Task: estimate the GGA-PBEsol result for Al3Co2Mn3 (P-6m2) (lattice parameters set to Mn3Ir2Al3 values).
Answer: calculated band gap 0.00 eV

Task: estimate the GGA-PBEsol result for niobium arsenide (P63/mmc).
Answer: calculated band gap 0.00 eV
As measured, NbAs (I41md) has a band gap of 0 eV (a metal, no gap).

Task: estimate the GGA-PBEsol result for 3C-silicon carbide (F-43m) (+1% [001] uniaxial strain) (remark: without LO-TO splitting).
Answer: top optical phonon 801 cm-1
As measured, unstrained SiC (3C (zinc blende), F-43m) has a highest zone-centre phonon of 797.5 cm⁻¹ (292 K, FTIR reflectance).

Task: estimate the GGA-PBEsol result for VMnO3 (R3c) (remark: doubtful: two programs disagree under PBEsol).
Answer: volume 9.9 Å³/atom